Compound & Space group & System & Functional & Remark & Result & measured \\
\hline
Ca2NF & Fd-3m & - & PBEsol & - & volume 15 Å³/atom & - \\
wurtzite-stannite copper zinc germanium sulfide & Pmn2$_1$ & - & r²SCAN & - & volume 19 Å³/atom & - \\
Ba2LaNbO6 & C2/m & -1.5% uniaxial strain along [010] & PET-MAD-S 1.6 (machine-learned potential) & - & volume 16 Å³/atom & unstrained Ba2LaNbO6 (C2/m): volume = 16.10 Å³/atom (diffraction) \\
CrMnO2F2 & Cmmm & - & HSE06 & - & largest spin moment on one atom 3.496 μB & - \\
Pb3Cd2Te5 & R-3m & - & PET-OMat-S (machine-learned potential) & without LO-TO splitting & highest zone-center phonon 118 cm-1 & - \\
As1 Ge3 Mo1 V1 & Cm & - & MACE-MPA-0 (machine-learned potential) & - & volume 15 Å³/atom & - \\
Zr2WTi2C5 & R3m & +1% uniaxial strain along [0001] & revTPSS & - & density of states within about 0.2 eV of the Fermi level 0.245 states/eV per atom & - \\
Mn1 O8 Sn2 Ta1 & Cmm2 & - & MACE-MPA-0 (machine-learned potential) & - & energy relative to the Cmmm order -4.172 meV/atom & - \\